First-principles data

- Ta2Nb3O12 (#60): DFT-r2SCAN E_f -2.86 eV atom⁻¹
- Pb15Zr16O45(TeO3) (#1): DFT-HSE06 E_f -2.50 eV atom⁻¹
- Be8BCl3F16 (#25): DFT-r2SCAN E_f -3.14 eV atom⁻¹
- Hf2B3Bi (#164): DFT-r2SCAN E_f -0.81 eV atom⁻¹
- Ti2AgC (#164): DFT-PBEsol E_f -0.53 eV atom⁻¹
- orthorhombic dicalcium silicide (#62): DFT-r2SCAN E_f -0.55 eV atom⁻¹ [experimental value: formation enthalpy = -168 kJ/mol (powder, 298 K, Knudsen effusion mass spectrometry and microbalance)]
- iron(II) oxide (FeO) (#12): DFT-r2SCAN E_f -1.25 eV atom⁻¹ [experimental value: FeO (Fm-3m): formation enthalpy = -272 kJ/mol (powder, tabulated thermochemical value)]
- LiCa4B3N6 (#229): DFT-r2SCAN E_f -1.34 eV atom⁻¹
- vanadium pentoxide (V2O5) (#1), NSP calculation: r²SCAN+U E_f -2.24 eV atom⁻¹ [experimental value: V2O5 (Pmmn): formation enthalpy = -373 kcal/mol (298 K)]
- GaTi2(PO4)3 (R-3c): DFT-HSE06 E_f -2.54 eV atom⁻¹
- As3Se4 (#12): r²SCAN+D4 E_f 0.00 eV atom⁻¹
- ScTaN (P4/nmm): DFT-r2SCAN E_f -1.30 eV atom⁻¹